First-principles data

When the Ru-Co-Al compound RuCoAl2 (P4/mmm, no. 123) is calculated with SevenNet-l3i5 (machine-learned potential) (remark: without LO-TO splitting), the highest Γ-point phonon frequency is 347 1/cm.
We ran PBE on ordered BaZr0.5Ti0.5O3 (P4/mmm, no. 123) (at 8 GPa) and found that its change in cell volume is -4.529 %.
We ran PBEsol on orthorhombic perovskite BaTiO3 (+2% uniaxial strain along [010]) and found that its lattice constant a is 3.930 angstrom, its unit cell dimension b is 5.798 angstrom, its lattice parameter c is 5.725 angstrom, its ρ is 5.936 g/cm^3, its average nearest-neighbor distance is 2.060 angstrom and its minimum first-shell distance around Ti is 1.859 angstrom. Experiment gives BaTiO3 (Amm2) a = 3.99, b = 5.669, c = 5.682 Å (diffraction, on the paper's own axes). Experiment gives unstrained BaTiO3 (P4mm) a density of 5.9 g/cm³.
We ran PBEsol on the lanthanum ruthenium indium silicide La2Ru6InSi3 (Pmm2, no. 25) (-3% uniaxial strain along [001]) and found that its volume is 17.2 Å3/atom.
When ordered Hf0.5Ti0.5Ge (Pmma, no. 51) is calculated with PBEsol, the average DOS within approximately ±0.2 eV of the Fermi level is 0.483 states/eV per atom.
When the Gd-Cu-Al compound Gd3Cu8Al (P63/mmc, no. 194) is calculated with PBE+U, the heat of formation is -0.20 eV per atom.
When SnGe (P63/mmc) is calculated with PET-OMat-S (machine-learned potential), the volume is 25.4 Å3/atom.
We ran PBE on the vanadium rhodium boride V2RhB2 (Pnnm, no. 58) and found that its magnetic moment is 0.00 μB/atom.
When IrAsS (Pmn21, no. 31) is calculated with BLYP, the CBM effective mass is 0.52 mₑ.
We ran LDA on Al8N5P3 (P3m1) (remark: doubtful: it includes the strain energy of another functional's geometry) and found that its heat of formation is -0.98 eV per atom.
We ran PBEsol on Ruddlesden-Popper Ba2SnO4 (I4/mmm, no. 139) (-3% biaxial strain in the (110) plane) and found that its out-of-plane strain normal to (110) is 2.384 %.
When the Nb-Ga compound NbGa2 (P6/mmm, no. 191) is calculated with revPBE, the volume is 16.7 Å3/atom.
When ReSTe (F-43m, no. 216) (+3% shear strain between [001] and [110]) is calculated with PBE, the average nearest-neighbor distance is 2.502 angstrom, the minimum first-shell distance around Te is 2.802 angstrom and the longest Te–neighbour distance in the first coordination sphere is 2.846 angstrom.
When Mg5Hg2SeTe6 (Imm2) is calculated with PBE+D4, the CBM effective mass is 0.13 mₑ.
When 4H-ZnS (P63mc, no. 186) (+1.5% biaxial strain in the (0001) plane) is calculated with PBE, the CBM effective mass is 0.17 mₑ. Experiment gives unstrained ZnS (phase not stated) an electron mass of 0.27 m_e (300 K, zincblende and wurtzite not distinguished).
When Si3CO8 (C2) is calculated with LDA, the computed E_gap is 5.78 eV.
When Fe2Co3Cu3 (P4mm) is calculated with PBE, the computed E_gap is 0.00 eV.
When Hf2Mo2CN3 (P-6m2, no. 187) is calculated with PBEsol, the average DOS within approximately ±0.2 eV of the Fermi level is 0.490 states/eV per atom.
We ran SevenNet-l3i5 (machine-learned potential) on the titanium vanadium oxide Ti3VO8 (Immm, no. 71) and found that its volume is 10.6 Å3/atom.
We ran PBEsol on the platinum molybdenum telluride PtMoTe4 (P-6m2, no. 187) (remark: doubtful: it includes the strain energy of another functional's geometry) and found that its heat of formation is -0.11 eV per atom.
We ran SevenNet-l3i5 (machine-learned potential) on the tin zinc oxide SnZn3O4 (C2/m, no. 12) and found that its VRH shear modulus G is 33.25 GPa, its E_Hill is 87.77 GPa, its polycrystalline Poisson's ratio ν (Hill average) is 0.320, its longitudinal wave velocity of the polycrystalline aggregate is 4.444 km/s, its polycrystalline transverse sound velocity is 2.288 km/s and its θ_D^el is 329.8 K.
When CaCu5-type GdCo5 (-4.5% uniaxial strain along [0001], other dimensions held) is calculated with WC, the magnetic moment is 2.32 μB/atom. In experiments on unstrained GdCo5 (CaCu5 type, P6/mmm), the saturation moment per atom is 0.267 μB (4.2 K).
We ran PBE+D3 on ordered Ga0.5Al0.5Sb (P-4m2, no. 115) and found that its volume is 29.5 Å3/atom.
When ordered Hf0.5Zr0.5S2 (P-4m2, no. 115) is calculated with PBE (remark: without LO-TO splitting), the highest Γ-point phonon frequency is 367 1/cm.